First-principles data

formula  symmetry  case  experimental value  method  remark  result
NaCaBN2  I-4m2  -  -  N12  -  mean electron effective mass 0.54 m_e
Co7Al  Fm-3m  -1.5% [001] uniaxial strain  -  PET-OMat-S (machine-learned potential)  -  lowest optical phonon at the zone centre (negative if imaginary) 87.42 cm⁻¹
ordered Sc0.25In0.25Al0.5N  C2/m  +0.8% isotropic strain within the (100) plane  -  PET-OMat-S (machine-learned potential)  -  mean lattice thermal conductivity at 300 K 8.394 W/(m K); mean lattice thermal conductivity at 300 K with a single isotope of each element 8.398 W/(m K)
SrMgPdGe2  I-4m2  -  -  DFT-LDA  doubtful: it includes the strain energy of another functional's geometry  formation energy -0.64 eV/atom
CaTiO3  R-3  -  CaTiO3 (perovskite): static permittivity = 170 (ceramic, microwave, about 7 GHz)  GGA-PBEsol  -  static dielectric constant 19.1
Ga2InNSb2  Imm2  -  -  HSE  -  lowest optical phonon at the zone centre (negative if imaginary) 58.39 cm⁻¹
FePt4  I4/m  -  -  r²SCAN  -  net magnetic moment 0.95 μB/atom
TiCr3N4  Pm-3m  -  -  r²SCAN  not the ground state  formation energy -1.08 eV/atom
zircon-type LuVO4  I41/amd  -  volume = 12.80 Å³/atom (298 K, diffraction)  WC  -  volume 12.7 Å³/atom
β-Mg2P2O7  C2/m  -  volume = 10.69 Å³/atom (diffraction)  r²SCAN  -  volume 10.6 Å³/atom
V2GaC  R3m  on the lattice of Ta2GaC  -  GGA-PBEsol  -  resistivity times mean free path, ρλ (in the basal plane) 12.06 10⁻¹⁶ Ω m²; resistivity times mean free path, ρλ (along c) 28.07 10⁻¹⁶ Ω m²
Cu2HgGeSTe2Se  Cm  lattice parameters set to Cu2HgSiSTe2Se values  -  PET-OMat-S (machine-learned potential)  -  lowest optical phonon at the zone centre (negative if imaginary) 24.51 cm⁻¹
Li2B  R-3m  -  -  HSE  -  density of states within about 0.2 eV of the Fermi level 0.227 states/eV per atom
TiTa2Nb3  P4/mmm  -  -  GGA-PBEsol  -  volume 17.4 Å³/atom
KAuSe2  P4/mbm  -3% (100) biaxial strain, out-of-plane dimension fixed  -  PET-MAD-S 1.6 (machine-learned potential)  -  energy relative to the unstrained cell 12.21 meV/atom; mean in-plane stress, positive in tension -2.461 GPa
TaNb2Mo3  Cmmm  -  -  r2SCAN+SOC  -  volume 16.7 Å³/atom
PtZnSi4N4  P4_2/mcm  -  -  r2SCAN+rVV10  -  theoretical smallest direct gap 1.704 eV
MgSnTe2  R-3m  under 2 GPa  -  r²SCAN  -  lowest optical phonon at the zone centre (negative if imaginary) 50.26 cm⁻¹
Mo3SnS7Te  P3m1  -  -  SCAN+rVV10  -  density of states within about 0.4 eV of the Fermi level 0.079 states/eV per atom
A15 Cr3Ge  -  -4.5% isotropic strain within the (111) plane  -  CHGNet 0.3.0 (machine-learned potential)  -  lowest optical phonon at the zone centre (negative if imaginary) 99.63 cm⁻¹
ordered Zn0.8Hg0.2S0.2Te0.8  R3m  -  -  MACE-MPA-0 (machine-learned potential)  -  volume 29.3 Å³/atom
Mn2Ge  P63/mmc  +1% biaxial strain in the (0001) plane  -  r²SCAN  -  lattice constant a 4.288 Å; lattice constant c 5.275 Å; density 7.215 g/cm³; mean distance to the nearest neighbour 2.530 Å; shortest distance from Ge to its first shell of neighbours 2.476 Å; longest distance from Ge to its first shell of neighbours 2.805 Å
CaPdAg  Imma  -  -  r²SCAN  -  density of states within about 0.2 eV of the Fermi level 0.316 states/eV per atom; Drude plasma energy (mean over directions) 4.771 eV; resistivity times mean free path, ρλ (mean over directions) 16.81 10⁻¹⁶ Ω m²
MgTa2O6  P4_2/mnm  +1.6% [110] uniaxial strain  unstrained MgTa2O6 (P42/mnm): band gap = 4.28 eV (absorption edge in optical transmission)  r²SCAN  -  theoretical smallest direct gap 3.379 eV